{"compound": "CsCl-type YAl", "method": "r2SCAN meta-GGA", "E_form [eV/atom]": -0.44}
{"compound": "monoclinic indium germanate", "method": "HSE06 hybrid DFT", "HSE06 frequency of the strongest IR mode [cm^-1]": 723, "band strength A of the most intense infrared absorption with the HSE06 hybrid functional [km/mol per formula unit]": 1639, "volume-normalised total infrared band strength at the HSE06 level [km/mol per Å³]": 52.42, "HSE06-calculated ratio of the strongest infrared line's strength to the summed strength of all lines [%]": 22, "highest Γ-point phonon frequency without LO–TO splitting (HSE06) [cm^-1]": 1030}
{"compound": "strontium orthovanadate", "space_group": "R-3m", "method": "r2SCAN+rVV10", "shear modulus [GPa]": 42, "Young's modulus E [GPa]": 110}
{"compound": "BaCaSn", "space_group": "Pnma", "method": "r2SCAN meta-GGA", "net magnetization [μB/atom]": 0.00}
{"compound": "DyCr2Si2C", "space_group": "P4/mmm", "method": "DFT (PBEsol)", "E_form [eV/atom]": -0.54}
{"compound": "FeTa2S6", "space_group": "P-31m", "method": "r2SCAN meta-GGA", "remark": "the magnetic order is undecided", "net magnetization [μB/atom]": 0.00}
{"compound": "Ga2AlN3(310)", "space_group": "Cmc2_1", "method": "r2SCAN meta-GGA", "surface energy σ [J m⁻²]": 2.04}
{"compound": "Zr2ReIn", "space_group": "P4/mmm", "method": "r2SCAN meta-GGA", "incompressibility [GPa]": 137}
{"compound": "MgB2O4", "space_group": "Pbcn", "method": "r2SCAN meta-GGA", "shear modulus [GPa]": 25, "Young's modulus E [GPa]": 67}
{"compound": "CdAl4As4S", "space_group": "Cm", "method": "HSE06 hybrid DFT", "theoretical bandgap energy [eV]": 2.37}
{"compound": "cubic BaF2", "space_group": "Fm-3m", "method": "r2SCAN meta-GGA", "shear modulus [GPa]": 26, "Young's modulus E [GPa]": 68, "expt.": "shear modulus 25.5 GPa (298 K, ultrasonic pulse superposition), Young's modulus 65.3 GPa (single crystal, in the (111) plane, from single-crystal elastic compliances)"}
{"compound": "AgCuIn2S4", "space_group": "I-42m", "method": "HSE06 hybrid DFT", "net magnetization [μB/atom]": 0.00}
{"compound": "LaZnAl3", "space_group": "I4mm", "method": "r2SCAN meta-GGA", "net magnetization [μB/atom]": 0.00}
{"compound": "sodium hexafluoroaluminate", "space_group": "Immm", "method": "HSE06 hybrid DFT", "theoretical bandgap energy [eV]": 8.32}
{"compound": "FeAlTiO5", "space_group": "Cmc2_1", "method": "r2SCAN+U", "E_form [eV/atom]": -2.79}
{"compound": "Ti2Re", "space_group": "I4/mmm", "method": "DFT (PBEsol)", "net magnetization [μB/atom]": 0.00}
{"compound": "Sr3InP3", "space_group": "Pnma", "method": "r2SCAN meta-GGA", "E_form [eV/atom]": -1.16}
{"compound": "Y2O2Te", "space_group": "I4/mmm", "method": "diffusion Monte Carlo on cohesion (with LDA's fixed nodes, against r2SCAN)", "change in cohesive energy on going from DFT to diffusion QMC [eV/atom]": 0.13}
{"compound": "dithallium tritelluride", "space_group": "C2/c", "method": "r2SCAN meta-GGA", "crystal density [g/cc]": 7.56, "decomposition energy (negative if stable) [meV/atom]": -6, "E_coh [eV/atom]": 2.43, "expt.": "Tl2Te3 (monoclinic, Cc): density 7.988 g/cm³ (X-ray density, X-ray diffraction)"}
{"compound": "silver hexafluorophosphate", "space_group": "Fm-3m", "method": "AFQMC on the volume (with the RPA's size correction)", "volume from auxiliary-field quantum Monte Carlo [Å^3/atom]": 16.89, "AFQMC volume correction [%]": 0.1}
{"compound": "Ra3Bi2O6(101)", "space_group": "I4/mmm", "method": "r2SCAN meta-GGA", "VBM depth below vacuum [eV]": 2.97}
{"compound": "Co3CdN", "space_group": "Pm-3m", "method": "r2SCAN meta-GGA", "net magnetization [μB/atom]": 0.75}
{"compound": "LiGaSe2", "space_group": "Pna21", "method": "r2SCAN meta-GGA", "net magnetization [μB/atom]": 0.00}
{"compound": "Zr5Sb4", "space_group": "P63/mcm", "system": "(10-11) surface", "method": "r2SCAN meta-GGA", "E_vac − EF [eV]": 3.83}
{"compound": "Ruddlesden–Popper bilayer strontium ruthenate", "space_group": "I4/mmm", "system": "j: 0.53, double counting: following, bands: r2scan, kelvin: 600", "method": "r2SCAN+DMFT at 600 K with J = 0.53 eV", "relative DMFT spectral weight of the magnetic ions at the poorer gap edge (taken as 0 for no gap or a gap set by a wide band) [%]": 0.00}
{"compound": "hafnium silicate", "space_group": "I4_1/amd", "method": "r2SCAN meta-GGA", "electronic dielectric permittivity εel (r2SCAN meta-GGA)": 3.71, "expt.": "HfSiO4 (phase not stated): electronic permittivity 3.8"}
{"compound": "CrFe3(100)", "space_group": "Pm-3m", "method": "r2SCAN meta-GGA", "surface energy σ [J m⁻²]": 2.44}
{"compound": "Ti5S2", "space_group": "C2/c", "method": "r2SCAN meta-GGA", "E_form [eV/atom]": -0.97}
{"compound": "Mg3ZnS4", "space_group": "P-43m", "method": "PBE0", "bandgap calculated with the PBE0 hybrid functional [eV]": 4.78}
{"compound": "Sc6O5", "space_group": "C2/m", "method": "r2SCAN meta-GGA", "atomic volume [Å^3/atom]": 12.1}
{"compound": "CaYRuH6", "space_group": "F-43m", "method": "r2SCAN meta-GGA", "mass of H2 liberated in step 1 per unit mass of starting material [%]": 0.43}
{"compound": "Zn2As2O7", "space_group": "C2/c", "method": "G0W0@r2SCAN", "min. Eg^dir (G0W0, r2SCAN start) [eV]": 5.29, "ΔEg (direct minus fundamental, G0W0 from r²SCAN) [eV]": 0.14}